First-principles data

## Sr2BeN2 (C2/m)
diffusion Monte Carlo on cohesion (with LDA's fixed nodes) results
E_coh (DMC): 4.10 eV atom⁻¹

## Mg5VO6 (magnesium vanadium oxide) (P2/m, no. 10)
r2SCAN+U results
density: 3.94 g/cc
signed distance to the hull of all other phases (positive above): 4 meV atom⁻¹

## ScRuGe (scandium ruthenium germanide) (P-62m, no. 189)
r2SCAN+rVV10 results
ΔEf: -0.86 eV atom⁻¹

## antiperovskite TlTi3C
r2SCAN meta-GGA results
ΔEf: -0.53 eV atom⁻¹

## Ni3In7 intermetallic (Im-3m, no. 229)
r2SCAN meta-GGA results
density: 8.40 g/cc
signed distance to the hull of all other phases (positive above): -17 meV atom⁻¹
cohesive energy: 3.25 eV atom⁻¹
density of states at the Fermi energy: 0.21 per eV per atom

## Fe3Al4 (I4/mmm)
r2SCAN+DMFT at 600 K with a fixed double counting, paramagnetic results
charge gap of the paramagnetic DMFT solution: 0.0 eV
largest instantaneous local magnetic moment along one axis from DMFT: 1.96 μB
long-time local moment from DMFT: 1.11 μB

## BaCaPt8B2 (P6/mmm)
r2SCAN meta-GGA results
ΔEf: -0.72 eV atom⁻¹

## MnAl3 (I4/mmm)
r2SCAN+Gutzwiller results
mass enhancement in the Gutzwiller approximation: 1.20
Sommerfeld constant per mole of formula units from the Gutzwiller method: 15.4 mJ/(mol K²)
Gutzwiller rms local moment √⟨m_z²⟩ at the most magnetic site: 1.82 μB

## Y2GaAs (yttrium gallium arsenide) (Cmcm, no. 63)
r2SCAN meta-GGA results
ΔEf: -1.27 eV atom⁻¹

## Mg2HgTe3 (magnesium mercury telluride) (Cc, no. 9)
HSE06 hybrid DFT results
calculated band-gap energy: 2.02 eV

## C14 Laves phase Tc2Sc, face: (1 0 0), rich: Tc
r2SCAN meta-GGA results
surface energy of the most stable (100) termination in the Tc-rich limit: 2.01 J/m2

## Ti2VO6 (P42/mnm)
r2SCAN+U results
ΔEf: -3.00 eV atom⁻¹

## Cd3BeTe4 (cadmium beryllium telluride) (I-42m, no. 121)
r2SCAN+rVV10 results
magnetic moment: 0.00 μB/atom

## Eu3CdO (europium cadmium oxide) (Pm-3m, no. 221)
r2SCAN meta-GGA results
G: 27.1 GPa
tensile modulus: 68 GPa

## Sr3RuO6 (R-3)
r2SCAN meta-GGA results
largest site-resolved magnetic moment: 1.18 μB
saturation magnetization: 0.15 T
absolute value of the spin polarization at EF: 100 %
FM stabilisation energy against the most favourable competing order: 7 meV per magnetic atom

## VZnAs2S6 (C2, no. 5), start: r²SCAN
DFT (r2SCAN) results
starting DFT (r2SCAN) gap for G0W0: 0.74 eV

## double perovskite MoCaSr2O6
HSE06 hybrid DFT results
calculated band-gap energy: 3.78 eV
lab value: optical gap 2.7 eV (at room temperature, from the onset of optical absorption)

## chalcopyrite silver indium sulfide (I-42d, no. 122)
r2SCAN meta-GGA results
density: 4.84 g/cc
signed distance to the hull of all other phases (positive above): -31 meV atom⁻¹
cohesive energy: 3.37 eV atom⁻¹
lab value: density 5 g/cm³ (chalcopyrite, low-temperature form)

## La3Ni2In7 (Cmmm)
r2SCAN+Gutzwiller results
mass enhancement in the Gutzwiller approximation: 1.00
Gutzwiller rms local moment √⟨m_z²⟩ at the most magnetic site: 0.63 μB

## Bi2MgTiO6 (bismuth magnesium titanate) (R3, no. 146)
r2SCAN+rVV10 results
G: 50 GPa
tensile modulus: 129 GPa

## Zr2ZnC (Cmcm), (001) surface
r2SCAN meta-GGA results
WF: 3.77 eV

## Nb2V2CoNi intermetallic (Amm2, no. 38)
r2SCAN meta-GGA results
calculated band-gap energy: 0.00 eV

## rock-salt indium phosphide(110) surface (Fm-3m, no. 225)
r2SCAN meta-GGA results
surface energy σ: 0.62 J/m2
lab value: InP (F-43m): surface energy 0.86 J/m² (single crystal, (110) face, indentation bend fracture)

## WSi (P4/nmm), (110) surface
r2SCAN meta-GGA results
WF: 4.52 eV